Computed values

* C49 ZrSi2: LDA bulk elastic modulus 141 GPa
* Sr2YbNbO6 (P21/c): PBEsol Yb spin moment 0.83 μ_B
* ZnAl2O4 spinel: r2SCAN+D3 elastic stiffness constant C33 310 GPa, elastic stiffness constant C44 150 GPa, elastic stiffness constant C66 150 GPa [experiment: C44 = 139 GPa (spinel, single crystal, 298 K, Brillouin scattering)]
* CsTa3O6(SeO3)2 (P-3m1), on the r2SCAN structure: LC-ωPBE theoretical min. direct gap 9.66 eV
* CeTe3 (Cmcm, no. 63): r2SCAN+D4 Ce spin moment 0.95 μ_B
* rock-salt MgS (Fm-3m): PBE+D3 ω_max(Γ) with LO-TO splitting 407 cm^-1, long-wavelength LO phonon frequency ωLO 407 cm^-1 [experiment: zone-centre LO phonon = 430 cm⁻¹ (NaCl type)]
* ilmenite-type MgTiO3, on the r2SCAN structure: r2SCAN0 theoretical band gap 6.39 eV [experiment: band gap = 3.7 eV (geikielite)]
* o-TbMnO3: r2SCAN+rVV10 (remark: the highest of several in any direction; with HSE06's ε∞) long-wavelength LO phonon frequency ωLO 740 cm^-1
* CsNO3 (P31, no. 144): PBE+D3 enthalpy of formation -1.09 eV/atom [experiment: formation enthalpy = -118.11 kcal/mol (298 K)]
* beta-HfB2O5: BEEF-vdW enthalpy of formation -2.77 eV/atom
* YNi2B2C (I4/mmm, no. 139): vdW-DF3-opt2 bulk elastic modulus 192 GPa [experiment: bulk modulus = 201.6 GPa (single crystal, 77 K, from ultrasonic single-crystal elastic constants)]
* EuCdGeS4 (Ama2, no. 40): vdW-DF3-opt2 a-axis length 10.089 Å, b-axis length 9.993 Å, cell parameter along the c axis 6.457 Å
* FePS3 (C2/m, no. 12): vdW-DF-cx (remark: without LO-TO splitting) highest Γ-point phonon frequency 508 cm^-1 [experiment: highest zone-centre phonon = 579 cm⁻¹ (single crystal, 295 K, Raman)]
* gaspéite (NiCO3): vdW-DF3-opt2 enthalpy of formation -1.24 eV/atom [experiment: formation enthalpy = -685.5 kJ/mol (298 K)]
* Ag2MoO4 (Fd-3m): r2SCAN (remark: the highest of several) long-wavelength LO phonon frequency ωLO 861 cm^-1
* tetragonal Ru2Ge3: r2SCANh enthalpy of formation -0.40 eV/atom
* YNiC2 (Amm2): r2SCAN cohesive energy per atom 6.44 eV/atom
* monazite-type EuPO4: BEEF-vdW magnetization M 1.00 μB/atom
* antifluorite K2Te: r2SCAN-L a-axis length 8.128 Å [experiment: a = 8.152 Å (antifluorite)]
* Fe3Si (Fm-3m): PBE0 magnetization M 0.05 μB/atom [experiment: saturation moment per atom = 1.15 μB (D0_3, polycrystal, 300 K, MPMS magnetometry)]
* rock-salt NaCl (Fm-3m): HSEsol V/N 21.8 Å³/atom [experiment: volume = 22.43 Å³/atom (298 K, diffraction)]
* vacancy-ordered double perovskite Cs2TeBr6 (Fm-3m, no. 225): r2SCAN V/N 37.6 Å³/atom [experiment: volume = 35.85 Å³/atom (diffraction)]
* SnNb2O6 (C2/c), on the r2SCAN structure: LAK theoretical band gap 1.88 eV [experiment: optical gap = 2.33 eV (roughly, with about 2.45 eV in most powders from a flux, at an unstated temperature, by diffuse reflectance)]
* CuNb3O8 (P21/c): PBE0 theoretical band gap 2.84 eV [experiment: band gap = 1.27 eV (powder, optical absorption edge)]